DFT results

With HSE06, we obtain for a (11-20)-oriented SrRu<sub>2</sub>O<sub>6</sub> surface (space group P-31m, trigonal) (5.2 Å thin film) a theoretical minimum vertical band gap of 0.978 eV. When bulk SrRu2O6 (P-31m) is measured, the band gap is 0.4 eV (single crystal, 10 K, Ru L3 RIXS). With N12, we obtain for a (110)-oriented AuCu<sub>2</sub> surface (space group I4/mmm, tetragonal) (4.3 Å thin film) a theoretical energy gap of 0.00 eV. Calculations on V<sub>Br</sub>[0] (site 2 of 3) in Li<sub>3</sub>LuBr<sub>6</sub> (space group C2, monoclinic) (30-atom supercell, referenced to the pure elements) with PET-OMat-S+D3(BJ) (machine-learned potential) yield a formation energy of 4.18 eV. Calculations on Cr<sub>8</sub>Co (space group C2/m, monoclinic) with r2SCAN yield a unit-cell edge length a of 8.931 Å, a cell parameter along the b axis of 8.470 Å, a c-axis lattice parameter of 2.828 Å, a density ρ of 7.773 g/cm^3, a mean nearest-neighbor separation of 2.438 Å and a mean interatomic distance between cobalt and its 8 nearest neighbouring atoms of 2.451 Å. With PBEsol, we obtain for BaCuS2 (space group P4/mmm) a B<sub>0</sub> of 60 GPa. With r2SCAN, we obtain for the (110) surface of IrRh4 (space group I4/m) (8.5 Å film) a theoretical energy gap of 0.00 eV. With r2SCAN, we obtain for Cs<sub>i</sub>[0] in Cs<sub>2</sub>MoF<sub>5</sub> (space group P4/mmm, tetragonal) (32 atoms/cell) a largest displacement magnitude among host-lattice atoms of 0.397 Å. With r2SCAN+D3(BJ), we obtain for the (110) surface of Sr2Rh (space group Fm-3m) (10.2 Å film) a γ<sub>surf</sub> of 0.74 J/m^2. With optB88-vdW, we obtain for AgAu<sub>3</sub>Hg<sub>2</sub>O<sub>8</sub> (space group P-1, triclinic) a CBM effective mass of 1.40 mₑ. With HISS, we obtain for an atomically thin sheet of Ga<sub>2</sub>Te<sub>5</sub> (space group Cmc2<sub>1</sub>, orthorhombic) (1 layer thick) a theoretical energy gap of 1.66 eV. When Ga2Te5 (I4/m) is measured, the smallest direct gap is 1.36 eV (film, optical absorption corrected for scattering). With N12, we obtain for V<sub>H</sub>[0] in LiBaOH (space group P4/nmm, tetragonal) (32 atoms/cell) a net spin magnetic moment per cell of 1 μB and a largest on-site spin moment of 0.016 μB. Calculations on a (110) surface slab of ThIrBi (about 7 Å thick, with scandium in place of the outermost thorium) with mBEEF yield a work function φ of 4.11 eV. Calculations on a (100)-oriented RbAgO<sub>2</sub> surface (space group Cmcm, orthorhombic) (9.3 Å thin film) with LDA yield an EA of 3.40 eV. With HSEsol, we obtain for CaAuGa (space group C2/m) a DOS near E<sub>F</sub> (about ±0.2 eV) of 0.364 states/eV per atom. With HSE06, we obtain for As<sub>Ca</sub>[0] in Ca<sub>2</sub>Pd<sub>3</sub>AgAs<sub>4</sub> (space group P-4m2, tetragonal) (40-atom supercell, referenced to the pure elements) (remark: doubtful: it includes the strain energy of another functional's geometry) a formation energy of 3.89 eV. Calculations on the (10-11) surface of Co2PdNi2 (space group R-3m) (6.6 Å film) with TM yield a DOS near E<sub>F</sub> (about ±0.2 eV) of 1.321 states/eV per atom, a spin polarization around the Fermi energy of -72.74 % and a largest on-site spin moment of 1.938 μB. Calculations on Nb<sub>2</sub>W<sub>2</sub>S<sub>7</sub>Te (space group P3m1, trigonal) with LDA yield a DOS near E<sub>F</sub> (about ±0.4 eV) of 0.437 states/eV per atom. Calculations on the (0001) surface of Fr3As (space group P63/mmc) (17.0 Å film) with r2SCAN yield a DOS near E<sub>F</sub> (about ±0.2 eV) of 0.683 states/eV per atom. Calculations on an atomically thin sheet of TiSn<sub>4</sub>S<sub>9</sub>Se (space group Cm, monoclinic) (1 layer thick) with r2SCAN+rVV10 yield a ΔE<sub>f</sub> of -0.68 eV atom⁻¹. With PBEsol, we obtain for Cl substituting for S in MgAg2SnS4 (space group P-42m) (1 in 16) a theoretical E<sub>gap</sub> (HOMO-LUMO) of 0.000 eV. With PBEsol, we obtain for the (100) surface of TbIr2Si2 (space group I4/mmm) (6.1 Å film) a work function φ of 4.37 eV. Calculations on ZrSeHI (space group R3m) with HLE16 yield an average electronic part of the relative permittivity of 7.949 and a long-wavelength index of refraction (isotropic average) of 2.819. With r2SCAN, we obtain for a (111)-oriented YbPt<sub>3</sub> surface (space group Pm-3m, cubic) (4.7 Å thin film) (remark: doubtful) a DOS near E<sub>F</sub> (about ±0.2 eV) of 4.394 states/eV per atom. With PBEsol, we obtain for Fe<sub>11</sub>CoB<sub>4</sub> (space group Pm, monoclinic) a DOS near E<sub>F</sub> (about ±0.4 eV) of 0.987 states/eV per atom, a spin polarization around the Fermi energy of -6.20 %, a largest on-site spin moment of 2.179 μB and an enthalpy of mixing ΔH<sub>mix</sub> from the Pnma end members Fe<sub>3</sub>B and Co<sub>3</sub>B of 3.252 meV atom⁻¹.